First-principles data

According to rev-vdW-DF2, CdI2-type hafnium diselenide (+2.25% shear strain between [11-20] and [1-100]) has a calculated bandgap energy of 0.24 eV. Experimentally, unstrained HfSe2 (P-3m1) has a band gap of 1.1 eV.
At the HSE12 level, CsNa2Au3Sb2 (R-3m, no. 166) shows a calculated bandgap energy of 1.03 eV.
At the DFT-HSE06 level, InGa4P4Sb (R3m, no. 160) (on the lattice of InAl4P4Sb) shows a calculated bandgap energy of 0.61 eV.
According to evGW@r2SCAN, RbBiCl6 (R-3m) (on the lattice of CsBiCl6) has a calculated bandgap energy of 4.01 eV.
At the HSE12s level, Pb2MnWO6 (Fm-3m) shows a calculated bandgap energy of 2.23 eV.
According to DFT-r2SCAN, Nb4Al2BC (P312) has a calculated bandgap energy of 0.00 eV.
At the DFT-PBEsol level, cubic magnesium germanide (on the lattice of Mg2Si) (remark: doubtful: the gap is so narrow that the bands may be crossed or inverted) shows a calculated bandgap energy of 0.07 eV. Measurements on unstrained Mg2Ge (antifluorite, Fm-3m) find a band gap of 0.54 eV (298 K, indirect).
According to DFT-HSE06, beta-lutetium pyrosilicate (at 3 GPa) has a calculated bandgap energy of 6.58 eV. Experiment gives Lu2Si2O7 (C2/m) at ambient pressure an optical gap of 7.15 eV (10 K, exciton peak in synchrotron VUV luminescence excitation).
At the DFT-PBEsol level, Zr4Pd3Au (Pm, no. 6) shows a calculated bandgap energy of 0.00 eV.
According to GW (G₀W₀@r2SCAN), orthorhombic barium disilicide (+1.2% biaxial strain in the (100) plane) has a calculated bandgap energy of 1.45 eV. When unstrained BaSi2 (Pnma) is measured, the band gap is 1.3 eV.
At the TASK level, cadmium diarsenide (Pna2_1, no. 33) shows a calculated bandgap energy of 1.69 eV. Experiment gives CdAs2 (tetragonal, I4122) a band gap of 1.0 eV.
According to DFT-HSE06, TlVF8 (Amm2, no. 38) has a calculated bandgap energy of 3.19 eV.
At the DFT-HSE06 level, Ca3BiClBr2 (P4/mmm, no. 123) shows a calculated bandgap energy of 2.50 eV.
According to B1WC, SnSSe (Pmc2_1, no. 26) has a calculated bandgap energy of 1.52 eV. Experimentally, SnSSe (alloy, P-3m1) has a band gap of 1.59 eV (nanostructure, diffuse reflectance).
According to DFT-HSE06, Ti2SiMoC4 (C2/m, no. 12) has a calculated bandgap energy of 0.00 eV.
At the GW (G₀W₀@r2SCAN) level, Y2TeO6 (I-42m, no. 121) shows a calculated bandgap energy of 4.85 eV.
At the rVV10 level, C7H3F2N (P2_1/m, no. 11) (at 1.5 GPa) shows a calculated bandgap energy of 3.02 eV.
At the DFT-HSE06 level, Ag2Se3 (Immm, no. 71) (on the lattice of Ag2Te3) shows a calculated bandgap energy of 0.00 eV.
According to optPBE-vdW, Mg2Hf2Pt4SbAs3 (C2, no. 5) (-2.4% biaxial strain in the (001) plane, other dimensions held) has a calculated bandgap energy of 0.00 eV.
According to DFT-HSE06, cubic double perovskite Ba2YbTaO6 (remark: 4f levels left out) has a calculated bandgap energy of 4.97 eV.
At the DFT-HSE06 level, La2ScInO6 (C2/m, no. 12) shows a calculated bandgap energy of 5.74 eV.
According to r2SCAN+D3(BJ), TaZr2Ru4Ge2Si2 (Immm) has a calculated bandgap energy of 0.00 eV.
According to SG4, NiCo2Ge2 (P4/mbm, no. 127) (at 10 GPa) has a calculated bandgap energy of 0.00 eV.
At the PBEsol+D3(BJ) level, ordered AlP0.5As0.5 (Pmn2_1, no. 31) (+2.4% uniaxial strain along [010]) shows a calculated bandgap energy of 1.33 eV.